DFT results

orthorhombic AlFe2B2 (space group Cmmm) was studied in PBEsol, where its density of electronic states g(E) within roughly 0.4 eV on either side of the Fermi level equals 0.478 states/eV per atom, its spin polarisation of the electronic states near the Fermi level equals -7.67 % and its largest atomic spin magnetic moment equals 1.259 μ_B. Experiment gives it an ordered moment of 1.3 μB (for Fe, 8 K, neutron powder diffraction).
Nb-site vanadium (next to 2 Hf, 10 Nb and 2 Ti) in orthorhombic Nb6TiHf (space group Cmmm) (substitution level 1/24) was studied in r2SCAN, where its density of electronic states g(E) within roughly 0.4 eV on either side of the Fermi level equals 1.450 states/eV per atom.
Within HSE06, In substituting for Zn (site 1 of 3) in CdHg2Zn3S6 (space group P3m1) (1 in 12) (remark: doubtful) is found to have an energy of substitution of 1.32 eV.
Within SevenNet-l3i5 (machine-learned potential), As substituting for Ge (9-fold site) in Sr2Au2Ge3 (space group P21/m) (1 in 12) is found to have an energy of substitution of -0.29 eV.
A neutral Nb-on-Mo antisite in NbMoPt2Al4 (space group Pmm2) (32-atom cell) was studied in HSE06 (remark: doubtful: a reported test of magnetic order or of stability may not show what is said of it), where its density of electronic states g(E) within roughly 0.4 eV on either side of the Fermi level equals 0.400 states/eV per atom.
trigonal Sn2Ru3Sc (space group P-3m1) was studied in BEEF-vdW, where its density of electronic states g(E) within roughly 0.4 eV on either side of the Fermi level equals 0.491 states/eV per atom.
Al-site Zn (Zn_Al) in double perovskite NbAlSr2O6 (substitution level 1/4) was studied in r2SCAN, where its largest atomic spin magnetic moment equals 0.177 μ_B.
Within r2SCAN, a sheet of In2Sb4Se4Te5 (remark: doubtful) is found to have a conduction band minimum below the vacuum level of 4.75 eV.
the monoclinic Sc5Y2N7 (0 0 1) surface (space group C2/m) (14.3 Å thick) was studied in r2SCAN, where its conduction band minimum below the vacuum level equals 3.37 eV.
Within r2SCAN, the cubic Al12V (0 0 1) surface (space group Im-3) (3.8 Å thick) is found to have a surface energy γ of 1.19 J/m^2.
Within optB88-vdW, rhombohedral AlIn6P5Sb2 (space group R3m) (remark: doubtful: it includes the strain energy of another functional's geometry) is found to have an enthalpy of formation of -0.17 eV atom⁻¹.
Cu-site Bi (Bi_Cu) (site 2 of 2) in tetragonal Cu3SbSe4 (space group I-42m) (substitution level 1/24) was studied in r2SCAN+D4+SOC (remark: doubtful: it includes the strain energy of another functional's geometry), where its energy of substitution equals 1.50 eV.
Within PBEsol, rhombohedral GaZnAu6Ba2 (space group R-3m) is found to have an enthalpy of formation of -0.48 eV atom⁻¹.
The (100) surface of BaPtIn3 (space group P4/nmm) (9.6 Å film) was studied in HSE12s, where its density of electronic states g(E) within roughly 0.2 eV on either side of the Fermi level equals 0.514 states/eV per atom.
Ca2FeN2 (space group C2/m) was studied in HSE06 (remark: not the ground state), where its largest atomic spin magnetic moment equals 1.943 μ_B.
A neutral vacancy on the Sr sublattice (V_Sr) (4-fold site) in orthorhombic Pb3Sr5F (space group Fmmm) (36 atoms per supercell) was studied in r2SCAN, where its density of electronic states g(E) within roughly 0.4 eV on either side of the Fermi level equals 0.570 states/eV per atom.
Ga-site Ge (Ge_Ga) in rhombohedral GaTi3C (space group R-3m) (substitution level 1/7) was studied in r2SCAN, where its lattice constant a equals 5.860 angstrom, its unit-cell parameter c equals 7.180 angstrom, its ⟨dNN⟩ (dopant site, 12-fold coordination) equals 2.913 angstrom and its relative change in volume per atom equals -0.130 %.
rhombohedral Ga3InN4 (space group R3m) was studied in HSE06, where its theoretical largest energy gap near the Fermi level equals 1.726 eV and its theoretical highest occupied to lowest unoccupied eigenvalue gap equals 1.726 eV. Experimentally, In0.25Ga0.75N (alloy, wurtzite, P63mc) has a band gap of 2.71 eV (film, spectroscopic ellipsometry).
Within r2SCAN+rVV10, Pt substituting for Ga in FeCo2Ga (space group Fm-3m) (1 in 8) is found to have a density of electronic states g(E) within roughly 0.4 eV on either side of the Fermi level of 0.459 states/eV per atom, a spin polarisation of the electronic states near the Fermi level of -25.20 %, a cell spin magnetic moment of 44.33 μ_B and a largest atomic spin magnetic moment of 3.004 μ_B.
A neutral Ge interstitial in GeSi13 (space group Cm) (28-atom cell, Ge-rich) was studied in PBEsol, where its E_form equals 3.32 eV.
the tetragonal Pt2GdSi2 (1 0 0) surface (space group P4/nmm) (4.2 Å thick) was studied in HSE06 (remark: doubtful: it includes the strain energy of another functional's geometry), where its surface energy γ equals 1.51 J/m^2.
Within OFR2, monoclinic Ni3Pt5Co2 (space group C2/m) (remark: doubtful: it includes the strain energy of another functional's geometry) is found to have an enthalpy of formation of -0.09 eV atom⁻¹.
The (10-11) surface of Nb7Fe6 (space group R-3m) (12.6 Å film) was studied in r2SCAN+rVV10, where its density of electronic states g(E) within roughly 0.2 eV on either side of the Fermi level equals 0.923 states/eV per atom, its spin polarisation of the electronic states near the Fermi level equals 2.93 % and its largest atomic spin magnetic moment equals 3.078 μ_B.
Within r2SCAN, orthorhombic Ga2B3P5 (space group Imm2) is found to have a theoretical largest energy gap near the Fermi level of 0.409 eV and a theoretical highest occupied to lowest unoccupied eigenvalue gap of 0.409 eV.